ordered Ti0.5Hf0.5O2 [Cmmm], +1.6% isotropic strain within the (001) plane; PBEsol; d_max from O to its first coordination shell 2.124 Å; out-of-plane strain ε_⊥ for the (001) orientation -0.984 %
MgGa3 [Pm-3m]; BLYP; electronic DOS in a window of about ±0.2 eV centered on the Fermi energy 0.404 states/eV per atom; Fermi velocity averaged over the Fermi surface 11.29 10⁵ m/s; Voigt–Reuss–Hill shear modulus 3.75 GPa; Young's modulus (Voigt–Reuss–Hill average) 10.83 GPa; C11 42.24 GPa; C12 27.73 GPa
MoW2O9 [Cmmm], -1% isotropic strain within the (010) plane; PET-MAD-S 1.6 (machine-learned potential); cell volume per atom 14.6 Å³ per atom
ordered AlP0.4As0.4Sb0.2 [I-4m2]; PBE; computed minimum direct band gap 1.125 eV
ZrPbSr2O6 [Fm-3m]; r2SCAN; enthalpy of formation -2.74 eV atom⁻¹
Zr3SrBa2O9 [Amm2]; SevenNet-l3i5 (machine-learned potential); bulk modulus B_0 145 GPa
NiPd2PtSi4 [P4mm], -1.2% isotropic strain within the (001) plane; PBEsol; elastic strain energy 3.742 meV per atom; average in-plane stress (tensile positive) -3.690 GPa
ordered Mg0.875Zn0.125O [P2/m], external pressure of 1.5 GPa; PBE; length of lattice vector a 5.198 Å; lattice parameter b 3.003 Å; unit-cell edge length c 9.955 Å; ρ 3.945 g/cm3; mean nearest-neighbour (NN) spacing 2.114 Å; shortest Mg nearest-neighbour distance 2.102 Å
InCu2ScO4 [P2/m]; SevenNet-0 (machine-learned potential); bulk modulus B_0 130 GPa
SnSi3O8 [Cmmm], +1% biaxial strain in the (001) plane; PBE; direction-averaged hole mass m_h (harmonic mean) 1.439 m_0; elastic strain energy 2.014 meV per atom; average in-plane stress (tensile positive) 3.710 GPa
hexagonal La2O3 [P-3m1], +2.25% biaxial strain in the (0001) plane, other dimensions held; PBEsol; elastic strain energy 15.72 meV per atom; average in-plane stress (tensile positive) 6.922 GPa
β-zirconium [Im-3m], external pressure of 1 GPa; PBE; cell volume per atom 22.6 Å³ per atom [observed: Zr (Im-3m) at ambient pressure: volume = 23.72 Å³/atom (diffraction)]
TaMoSe4, 2D sheet; PW91; work function 5.45 eV
potassium hexachlorotitanate [P21/c]; r2SCAN; cell volume per atom 26.4 Å³ per atom [observed: K2TiCl6 (Fm-3m): volume = 26.08 Å³/atom (diffraction)]
WIrS [Pmn21]; PET-MAD-S 1.6 (machine-learned potential) (remark: doubtful: it relaxed to a cell whose proportions differ from the given one's by over 8%); softest optical mode frequency at q = 0 (negative if unstable) 75.35 1/cm
TaW [R-3m]; RPBE; electronic DOS in a window of about ±0.2 eV centered on the Fermi energy 1.076 states/eV per atom; Fermi velocity averaged over the Fermi surface 5.088 10⁵ m/s
IrCo3Si8 [Cmmm]; SevenNet-l3i5 (machine-learned potential); enthalpy of formation -0.49 eV atom⁻¹
ZrSi2O6 [C222], external pressure of 6 GPa; LAK; computed electronic band gap 5.15 eV
Sn8PdRu [I-4c2]; rev-vdW-DF2; computed electronic band gap 0.00 eV
Nowotny–Juza lithium zinc arsenide; PBE; electron band mass 0.04 m_0
spinel Ir2CuS4, -4.5% isotropic strain within the (001) plane; PBEsol (remark: doubtful); electronic DOS in a window of about ±0.4 eV centered on the Fermi energy 0.479 states/eV per atom
TaBiSr2O6 [I4/m]; LDA (remark: without LO-TO splitting); ω_max(Γ) 794 1/cm
willemite-II silicon nitride [I-43d]; vdW-DF-C09; cell volume per atom 9.8 Å³ per atom [observed: Si3N4 (P63/m): volume = 10.39 Å³/atom (200 K, diffraction)]
P2SiWO8 [Pm]; rev-vdW-DF2; computed electronic band gap 1.01 eV